Task: estimate the PET-OMat-S (machine-learned potential) result for LuSc3HfN4 (space group No. 8).
Answer: shear modulus (Hill average) 112.8 GPa, Young's modulus (Hill average) 271.5 GPa, highest zone-centre vibration of the computed cell 541.4 cm⁻¹, energy of mixing from Sc4HfN4 and Lu4HfN4 in the I4/m structure 9.822 meV/atom, Poisson's ratio (Hill average) 0.203 and longitudinal speed of sound in a polycrystal 6.350 km/s

Task: estimate the MACE-MPA-0 (machine-learned potential) result for Mn3Co5 (space group Pmm2).
Answer: shear modulus (Hill average) 88.21 GPa, Young's modulus (Hill average) 226.9 GPa, highest zone-centre vibration of the computed cell 215.9 cm⁻¹, Poisson's ratio (Hill average) 0.286, longitudinal speed of sound in a polycrystal 5.731 km/s and transverse speed of sound in a polycrystal 3.137 km/s

Task: estimate the PET-OMAD-S (machine-learned potential) result for Ti10PdPt (space group No. 12).
Answer: shear modulus (Hill average) 23.35 GPa, Young's modulus (Hill average) 65.69 GPa, highest zone-centre vibration of the computed cell 271.2 cm⁻¹, Poisson's ratio (Hill average) 0.407, longitudinal speed of sound in a polycrystal 4.684 km/s and transverse speed of sound in a polycrystal 1.856 km/s

Q: What does PET-OMAD-S (machine-learned potential) give for Cu2RuPtZn (space group No. 5)?
A: The shear modulus (Hill average) is 56.80 GPa, the Young's modulus (Hill average) is 155.1 GPa, the highest zone-centre vibration of the computed cell is 240.1 cm⁻¹, the energy of mixing from Cu3PtZn and Ru3PtZn in the C2/c structure is 132.4 meV/atom, the Poisson's ratio (Hill average) is 0.365 and the longitudinal speed of sound in a polycrystal is 4.618 km/s.

Task: estimate the SevenNet-l3i5 (machine-learned potential) result for CaRh2GaSi (space group No. 107).
Answer: shear modulus (Hill average) 36.62 GPa, Young's modulus (Hill average) 98.65 GPa, elastic constant C11 164.1 GPa, elastic constant C12 84.42 GPa, elastic constant C13 84.78 GPa and elastic constant C33 135.9 GPa

Q: What does SevenNet-0 (machine-learned potential) give for Co4P4TeSe3 (space group Pc)?
A: The shear modulus (Hill average) is 38.88 GPa, the Young's modulus (Hill average) is 104.9 GPa, the highest zone-centre vibration of the computed cell is 347.8 cm⁻¹, the energy of mixing from CoPSe and CoPTe in the Pbca structure is 6.592 meV/atom, the Poisson's ratio (Hill average) is 0.349 and the longitudinal speed of sound in a polycrystal is 5.056 km/s.

Task: estimate the PET-OMat-S (machine-learned potential) result for La2RuIr3 (space group No. 194).
Answer: shear modulus (Hill average) 57.38 GPa, Young's modulus (Hill average) 153.7 GPa, elastic constant C11 260.9 GPa, elastic constant C12 114.5 GPa, elastic constant C13 111.0 GPa and elastic constant C33 240.9 GPa

Task: estimate the PET-OMAD-S (machine-learned potential) result for W3Mo3Al2 (space group Pmm2).
Answer: shear modulus (Hill average) 132.7 GPa, Young's modulus (Hill average) 335.8 GPa, Poisson's ratio (Hill average) 0.266, longitudinal speed of sound in a polycrystal 5.806 km/s, transverse speed of sound in a polycrystal 3.281 km/s and elastic Debye temperature 440.1 K

Q: What does MACE-MPA-0 (machine-learned potential) give for CaMg6Y2 (space group No. 191)?
A: The shear modulus (Hill average) is 22.32 GPa, the Young's modulus (Hill average) is 54.52 GPa, the elastic constant C11 is 76.14 GPa, the elastic constant C12 is 23.29 GPa, the elastic constant C13 is 15.96 GPa and the elastic constant C33 is 43.86 GPa.

Q: What does SevenNet-0 (machine-learned potential) give for TiNbCN (space group No. 109)?
A: The shear modulus (Hill average) is 137.2 GPa, the Young's modulus (Hill average) is 353.0 GPa, the elastic constant C11 is 586.9 GPa, the elastic constant C12 is 136.3 GPa, the elastic constant C13 is 125.8 GPa and the elastic constant C33 is 535.0 GPa.
When TiNbCN (alloy, Fm-3m) is measured, the Young's modulus is 460 GPa (sound velocity).

Q: What does EAM (force field) give for Fe2CoPdNi2 (space group No. 12)?
A: The shear modulus (Hill average) is 37.47 GPa, the Young's modulus (Hill average) is 103.9 GPa, the Poisson's ratio (Hill average) is 0.386, the longitudinal speed of sound in a polycrystal is 4.699 km/s, the transverse speed of sound in a polycrystal is 2.025 km/s and the elastic Debye temperature is 297.9 K.

Task: estimate the PET-OMat-S (machine-learned potential) result for Ag2AlTe3 (space group Cc).
Answer: shear modulus (Hill average) 7.02 GPa, Young's modulus (Hill average) 19.94 GPa, Poisson's ratio (Hill average) 0.420, longitudinal speed of sound in a polycrystal 3.039 km/s, transverse speed of sound in a polycrystal 1.131 km/s and elastic Debye temperature 121.0 K

Task: estimate the SevenNet-0 (machine-learned potential) result for Ta6Nb (space group No. 148).
Answer: shear modulus (Hill average) 10.72 GPa, Young's modulus (Hill average) 31.59 GPa, elastic constant C11 207.5 GPa, elastic constant C12 184.2 GPa, elastic constant C13 188.7 GPa and elastic constant C33 203.7 GPa

Q: What does SevenNet-0 (machine-learned potential) give for Zr6CO2 (space group No. 162)?
A: The shear modulus (Hill average) is 17.66 GPa, the Young's modulus (Hill average) is 50.91 GPa, the elastic constant C11 is 207.2 GPa, the elastic constant C12 is 123.5 GPa, the elastic constant C13 is 118.3 GPa and the elastic constant C33 is 173.2 GPa.

Q: What does PET-MAD-S 1.6 (machine-learned potential) give for La2Mo2C3 (space group No. 12)?
A: The shear modulus (Hill average) is 57.46 GPa, the Young's modulus (Hill average) is 146.8 GPa, the Poisson's ratio (Hill average) is 0.277, the longitudinal speed of sound in a polycrystal is 5.074 km/s, the transverse speed of sound in a polycrystal is 2.817 km/s and the elastic Debye temperature is 366.4 K.

Task: estimate the MACE-MPA-0 (machine-learned potential) result for Mo2Sb3 (space group No. 12).
Answer: shear modulus (Hill average) 64.47 GPa, Young's modulus (Hill average) 165.9 GPa, Poisson's ratio (Hill average) 0.287, longitudinal speed of sound in a polycrystal 4.952 km/s, transverse speed of sound in a polycrystal 2.707 km/s and elastic Debye temperature 325.6 K